ordered Mg₀.₂₅Cd₀.₅Zn₀.₂₅Se in Cm; vdW-DF-C09; enthalpy of formation -0.72 eV per atom
InTaCl₈ in P2; PET-OMAD-S (machine-learned potential) (remark: doubtful: it includes the strain energy of another functional's geometry); enthalpy of formation -1.23 eV per atom
Pt2GeSi in Pmn21; PET-OMat-S (machine-learned potential); enthalpy of formation -0.56 eV per atom
W3MoSe8 in Pm; LDA (remark: doubtful: it includes the strain energy of another functional's geometry); enthalpy of formation -0.52 eV per atom
Al₆N₃PAs₂ in Cm; GGA-PBEsol; enthalpy of formation -0.71 eV per atom
Hf₅TiN₆ in C2/m; r²SCAN; enthalpy of formation -1.98 eV per atom
HfNbO₄ in I4₁/amd; r²SCAN (remark: doubtful: it includes the strain energy of another functional's geometry); enthalpy of formation -3.19 eV per atom
Sr₄Mn₆WO₁₆ in I-4m2; PBE+U; enthalpy of formation -2.35 eV per atom
ordered PbS₀.₅Se₀.₅ in R-3m; GGA-PBEsol; enthalpy of formation -0.54 eV per atom
ordered Al₀.₇₅Ga₀.₂₅P in P-43m; GGA-PBEsol; enthalpy of formation -0.53 eV per atom
LiAg₅Pb₂ in Pm; PET-MAD-S 1.6 (machine-learned potential); enthalpy of formation -0.02 eV per atom
ordered Mg₀.₅Hg₀.₂₅Zn₀.₂₅O in Imm2; MACE-MPA-0 (machine-learned potential); enthalpy of formation -1.75 eV per atom
LiAsF6 in R-3; GGA-PBEsol; enthalpy of formation -2.33 eV per atom
BiTaC₂ in P3m1; PET-MAD-S 1.6 (machine-learned potential); enthalpy of formation 0.65 eV per atom
NaNbO₃ in Amm2; AM05 (remark: doubtful: it includes the strain energy of another functional's geometry); enthalpy of formation -2.46 eV per atom [measured: NaNbO3 (rhombic, Pbcm): formation enthalpy -1325 kJ/mol, or -2.747 eV/atom (298 K)]
NbMnFe4 in P-6m2; GGA-PBE (remark: doubtful: it includes the strain energy of another functional's geometry); enthalpy of formation -0.02 eV per atom
Pt₅PdGe₂Si in Amm2; r²SCAN; enthalpy of formation -0.52 eV per atom
W₂CoSi in F-43m; PET-OMat-S (machine-learned potential); enthalpy of formation 0.12 eV per atom
AuAg₂CuIn₁₂ in Pmm2; GGA-PBEsol; enthalpy of formation 0.00 eV per atom
ScHfCu₂ in Pm; PW91 (remark: doubtful: it includes the strain energy of another functional's geometry); enthalpy of formation -0.17 eV per atom
Hf2SeTe3 in P3m1; PBE+D3(BJ); enthalpy of formation -0.79 eV per atom
MgPt in R-3m; r2SCAN+rVV10 (remark: doubtful: it includes the strain energy of another functional's geometry); enthalpy of formation -0.59 eV per atom [measured: MgPt (P213): formation enthalpy -157 kJ/mol, or -0.816 eV per atom (give or take 0.022, at 298 K, by solution calorimetry)]
Pt₃Pd₃GeSi₂ in P-62m; RPBE (remark: doubtful: it includes the strain energy of another functional's geometry); enthalpy of formation -0.57 eV per atom
TiVSi4 in Amm2; GGA-PBEsol (remark: doubtful: it includes the strain energy of another functional's geometry); enthalpy of formation -0.53 eV per atom